First-principles data

evGW0 from r²SCAN gives Ba$_2$O(O$_2$) (No. 123) an evGW0 direct band gap of 3.52 eV. HSE06 gives AgHg$_2$InSe$_4$ (No. 82) a computed band gap of 0.4 eV. HSEsol predicts that BaZnO$_2$ (barium zinc oxide) (No. 122) has a computed band gap of 4.0 eV. r²SCAN+U gives CoV$_2$O$_5$ (No. 15) a ρ of 4.14 g cm⁻³ and a formation energy with respect to competing phases of 37 meV atom⁻¹. r²SCAN+rVV10 gives Pb$_2$Cu(BO$_3$)$_2$ (No. 12) a computed E$_g$ (direct) of 1.76 eV. an independent-particle absorption spectrum (r²SCAN+rVV10, shifted to HSE06's gap) predicts that BiAl4Se5 (Pmm2) (gap: HSE06, wavelength: 589, thickness: 500) has a computed absorption onset relative to the band gap of 0.66 eV, an optical constant n at 589 nm of 2.91 and a birefringence value (Δn) at λ = 589 nm of 0.344. r²SCAN+rVV10 gives népouite (1:1 nickel phyllosilicate) (No. 157) a volume of 10 Å^3/atom. r2SCAN predicts that AcSCl (No. 216) has a ρ of 5.56 g cm⁻³, a formation energy with respect to competing phases of 18 meV atom⁻¹ and a cohesive energy (E$_{coh}$) of 5.27 eV/atom. HSE06 predicts that BaBiO2Br (Cmmm) has a computed band gap of 3.8 eV. r²SCAN+rVV10 gives BiCu$_3$S$_8$ (No. 148) a formation enthalpy of -0.2 eV/atom. PBE gives VPdIn (No. 194) a highest magnetic moment on any atom of 2.00 μ_B, a spontaneous magnetization of 0.00 T, a magnitude of the spin polarisation of the Fermi-level density of states of 0.0 % and an energy of the lowest non-ferromagnetic order relative to the ferromagnetic state of -209 meV per magnetic atom. HSE06 gives La$_2$CuAuSe$_4$ (No. 18) a computed band gap of 1.8 eV. PBE gives CaSb2O6 (P42/mnm) a volume of 13 Å^3/atom. In experiments on CaSb2O6 (P-31m), the volume is 13.27 Å³/atom (294 K, diffraction). PBE predicts that Mg2Sb4Te5 (R-3m) has a volume of 31 Å^3/atom. r2SCAN gives CaO$_2$ (calcium dioxide) (No. 19) a net spin moment of 0.0 Bohr magnetons per atom. r²SCAN+U+rVV10 gives CoB$_2$O$_3$F$_2$ (No. 8) a computed E$_g$ (direct) of 3.98 eV. r2SCAN gives YNiBC (P4/nmm) a formation enthalpy of -0.6 eV/atom. r2SCAN gives Sc$_5$Mg$_3$Pt$_2$Cd$_2$ (No. 216) a net spin moment of 0.0 Bohr magnetons per atom. r²SCAN+U gives CoVO$_3$ (No. 63) a formation enthalpy of -2.0 eV/atom. r2SCAN predicts that CeNiSn (No. 62) (remark: the magnetic order is undecided) has a highest magnetic moment on any atom of 0.87 μ_B, a spontaneous magnetization of 0.00 T, a magnitude of the spin polarisation of the Fermi-level density of states of 0.0 % and an energy of the lowest non-ferromagnetic order relative to the ferromagnetic state of -3 meV per magnetic atom. r2SCAN gives AcCmO3 (P3m1) a formation enthalpy of -3.5 eV/atom. HSE06 gives TlReO$_4$ (thallous perrhenate) (No. 63) a computed E$_g$ (direct) of 4.51 eV. r²SCAN+rVV10 predicts that Tm$_2$Te$_4$O$_{11}$ (No. 15) has a formation enthalpy of -2.1 eV/atom. r²SCAN+rVV10 predicts that EuHPO$_4$ (No. 11) (remark: the magnetic order is undecided) has a highest magnetic moment on any atom of 6.80 μ_B, a spontaneous magnetization of 0.98 T and an energy of the lowest non-ferromagnetic order relative to the ferromagnetic state of 0.0 meV per magnetic atom.